First-principles data

Crystal  Space group  System  Method  Remark  Result  observed
ordered ScAl₀.₅Ga₀.₅O₃  R3, #146  -  DFT (PBE)  -  mean electron mass 0.61 m_e  -
WMo3  P2/m  +1.5% biaxial strain in the (001) plane  DFT (PBE)  -  density of states within about 0.2 eV of the Fermi level 0.579 states/eV per atom  -
GaAlP2  P-4m2  -  SevenNet-l3i5 (machine-learned potential)  -  volume 20.8 Å³/atom  -
Hg₅CdS₆  Pm, #6  (001) in-plane biaxial strain of -0.75%  Stillinger-Weber (force field)  -  volume 24.9 Å³/atom  -
vanadium dioxide  Pmc2₁, #26  (001) in-plane biaxial strain of +4.5%  DFT (PBE)  not the ground state  largest spin moment on one atom 0.708 μB; energy relative to the unstrained cell 40.69 meV/atom; mean in-plane stress, positive in tension 13.42 GPa  -
MoCrO₆  P4mm, #99  -  PET-MAD-S 1.6 (machine-learned potential)  without LO-TO splitting  top optical phonon 1020 cm-1  -
TaVGe₄  Pmc2₁, #26  +2% uniaxial deformation along [001], cell otherwise fixed  DFT (PBEsol)  -  density of states within about 0.4 eV of the Fermi level 0.576 states/eV per atom; energy relative to the unstrained cell 4.676 meV/atom; uniaxial stress, positive in tension 4.869 GPa  -
AlGa₂As₃  P3m1, #156  P3m1-ordered, unlike-pair fraction 17%  DFT (PBE)  -  energy of formation -0.38 eV/atom  -
ordered Si₀.₅Ge₀.₅  R3̄m, #166  uniaxial strain ∥ [112̄0]: +2%  PET-MAD-S 1.6 (machine-learned potential)  without LO-TO splitting  top optical phonon 484 cm-1  Si0.5Ge0.5 (diamond-type random alloy, Fd-3m): highest zone-centre phonon = 490 cm⁻¹ (film, 300 K, Raman scattering)
ordered NiGe₀.₅Si₀.₅  Pmn2₁, #31  (010) in-plane biaxial strain of +1%  DFT (PBE)  -  volume 13.1 Å³/atom  -
NbPb₂ScO₆  Pmm2, #25  uniaxial strain ∥ [010]: +1.5%  DFT (PBEsol)  -  energy relative to the unstrained cell 1.594 meV/atom; uniaxial stress, positive in tension 2.567 GPa  -
Mn₂SrO₄  C2/c, #15  -  PET-OMat-S (machine-learned potential)  -  shear modulus (Hill average) 38.37 GPa; Young's modulus (Hill average) 101.9 GPa; Poisson's ratio (Hill average) 0.328; longitudinal speed of sound in a polycrystal 5.672 km/s; transverse speed of sound in a polycrystal 2.868 km/s; elastic Debye temperature 404.1 K  -
ordered W₀.₇₅Mo₀.₂₅S₂  Imm2, #44  -  rev-vdW-DF2  -  volume 18.0 Å³/atom  -
SnCuBaO₄  I4mm, #107  8 GPa  DFT (PBE)  doubtful  density of states within about 0.2 eV of the Fermi level 0.124 states/eV per atom  -
EuTe  Fm-3m  -1% uniaxial strain along [111]  DFT (PBEsol)  -  net moment 3.48 μB/atom  -
CuInO  C2/m, #12  -  DFT (PBEsol)  -  density of states within about 0.4 eV of the Fermi level 0.205 states/eV per atom  -